First-principles data

With PBE+D3(BJ), we obtain for Zn$_{2}$PCl (P3m1) (+3% (0001) biaxial strain, out-of-plane dimension fixed) a total energy per atom referenced to zero strain of 16.80 meV atom⁻¹ and an avg. in-plane stress (+ = tension) of 3.748 GPa.
Calculations on ordered Li$_{2}$Sn$_{0.5}$Si$_{0.5}$P$_{2}$ (Amm2) (under an applied pressure of 3 GPa) with PBEsol yield an electronic DOS in a window of about ±0.2 eV centered on the Fermi energy of 0.196 states/eV per atom.
Calculations on NiZnTi$_{2}$O$_{6}$ (R3) with WC yield a largest atomic spin magnetic moment of 1.496 μ_B.
Calculations on HfTi2S5Se (P3m1) with PBE+D3(BJ) yield a volumetric mass density of 4.803 g/cm3, a ⟨d$_{NN}$⟩ of 2.471 Å, a cell parameter a of 3.472 Å, a cell length c of 17.00 Å and an average Ti-site bond length (6 nearest neighbors) of 2.462 Å.
With PBE, we obtain for BAl$_{3}$As$_{4}$ (P$\bar{4}$3m) (remark: doubtful: it includes the strain energy of another functional's geometry) an E$_{form}$ of -0.2 eV per atom.
With PBEsol, we obtain for IrRhCo$_{2}$ (Cm) (ε_[010] = -2%, uniaxial) an electronic DOS in a window of about ±0.2 eV centered on the Fermi energy of 1.446 states/eV per atom, an avg. Fermi velocity v$_{F}$ of 3.078 10⁵ m/s, a spin polarization P close to the Fermi level of 0.26 %, a largest atomic spin magnetic moment of 1.105 μ_B, a total energy per atom referenced to zero strain of 7.010 meV atom⁻¹ and an axial stress under uniaxial loading (tensile positive) of -9.321 GPa.
Calculations on tin monophosphide (SnP) (I4mm) (-2% isotropic strain within the (001) plane) with WC yield an average volume per atom of 21 Å³/atom.
With LAK, we obtain for Ga$_{2}$AlBP$_{4}$ (Cm) a CBM effective mass of 0.43 m_0.
With r2SCAN, we obtain for 3C-silicon carbide an E$_{form}$ of -0.4 eV per atom. When it is measured, the formation enthalpy is -65.3 kJ/mol (cubic, beta, 298.15 K).
With vdW-DF, we obtain for anatase hafnia a lowest optical phonon frequency at Γ (imaginary shown as negative) of 105.9 1/cm.
With PBE, we obtain for ordered PbZr$_{0.5}$Ti$_{0.5}$O$_{3}$ (Pmm2) (initialized in orthorhombic Pmm2) (remark: doubtful) a hole conductivity effective mass (directional harmonic mean) of 0.576 m_0.
Calculations on ordered Mg$_{0.5}$Zn$_{0.5}$Si$_{0.5}$Ge$_{0.5}$O$_{3}$ (R3) with PBE yield an average volume per atom of 10 Å³/atom.
With SevenNet-0 (machine-learned potential), we obtain for PbSiO$_{4}$ (F$\bar{4}$3m) an average volume per atom of 25 Å³/atom.
With PBEsol, we obtain for cubic potassium antimonide (Fm$\bar{3}$m) an average volume per atom of 37 Å³/atom. When K3Sb (Fm-3m) is measured, the volume is 38.29 Å³/atom (diffraction).
Calculations on ordered W$_{0.25}$Mo$_{0.75}$Se$_{2}$ (P$\bar{6}$m2) (under +1.5% shear between [0001] and [11$\bar{2}$0]) with r2SCAN+D3(BJ) yield a total energy per atom referenced to zero strain of 0.239 meV atom⁻¹ and a shear stress of 0.247 GPa.
Calculations on ordered Sn$_{0.75}$Si$_{0.25}$O$_{2}$ (C2/m) with PBEsol yield a hole conductivity effective mass (directional harmonic mean) of 1.480 m_0.
With r2SCAN, we obtain for Hg$_{6}$Se$_{5}$Te (P3m1) (at the lattice parameters of Cd$_{6}$Se$_{5}$Te) a calculated band gap E$_{g}$ of 0.0 eV.
With PET-OMat-S (machine-learned potential), we obtain for MoNb$_{7}$N$_{8}$ (P2/m) (remark: without LO-TO splitting) a highest-frequency Γ mode without LO–TO splitting of 564 1/cm.
Calculations on CaCu3Cr4O12 (Im-3) with PBE+U yield an E$_{form}$ of -1.9 eV per atom.
With PBE+D4, we obtain for BiS3 (R3m) an average volume per atom of 24 Å³/atom.
With WC, we obtain for ordered PbMgS$_{1.75}$Se$_{0.25}$ (Cm) (+0.5% isotropic strain within the (100) plane) a CBM effective mass of 0.58 m_0.
With PBE, we obtain for ordered Mg$_{0.5}$Cd$_{0.5}$SnO$_{3}$ (R3) a Debye temperature from elastic constants of 432.1 K.
With Stillinger-Weber (force field), we obtain for ordered ZnS$_{0.5}$Se$_{0.5}$ (P3m1) an average volume per atom of 21 Å³/atom.
With PBEsol, we obtain for Ga3AlSb4 (P3m1) an average volume per atom of 29 Å³/atom.
With PBE, we obtain for In2Al8P5Sb5 (Cm) (+3% uniaxial strain along [010]) a hole conductivity effective mass (directional harmonic mean) of 0.349 m_0, a total energy per atom referenced to zero strain of 6.108 meV atom⁻¹ and an axial stress under uniaxial loading (tensile positive) of 2.466 GPa.
Calculations on ordered Mg$_{0.75}$Hg$_{0.25}$O (Cmmm) (-0.75% isotropic strain within the (100) plane) with AM05 yield a calculated minimum direct band gap of 1.056 eV.
Calculations on α-cesium lead triiodide (under an applied pressure of 1 GPa) with PET-OMat-S (machine-learned potential) yield an average volume per atom of 49 Å³/atom. Experimentally, CsPbI3 (Pnma) at ambient pressure has a volume of 44.39 Å³/atom (293 K, diffraction).
Calculations on scheelite-type thorium germanate (+1.5% isotropic strain within the (001) plane) with r2SCAN+D3(BJ) (remark: without LO-TO splitting) yield a highest-frequency Γ mode without LO–TO splitting of 764 1/cm.
Calculations on Mg$_{2}$ZnO$_{3}$ (I4/mmm) (uniaxially strained by +1.6% along [100], zero transverse strain) with PBEsol (remark: without LO-TO splitting) yield a highest-frequency Γ mode without LO–TO splitting of 553 1/cm.
With SevenNet-0 (machine-learned potential), we obtain for Ru2CoIrSi8 (R-3m) an average volume per atom of 15 Å³/atom.
Calculations on NbW3S8 (Cm) (-3% uniaxial strain along [010], other dimensions held) with rev-vdW-DF2 yield a calculated band gap E$_{g}$ of 0.0 eV.
With HSE06, we obtain for Ga2PAs (P3m1) a calculated minimum direct band gap of 1.371 eV. In experiments on GaP0.5As0.5 (alloy, F-43m), the smallest direct gap is 2.04 eV (polycrystal, 1e+17 carriers per cm³, 300 K, electroreflectance).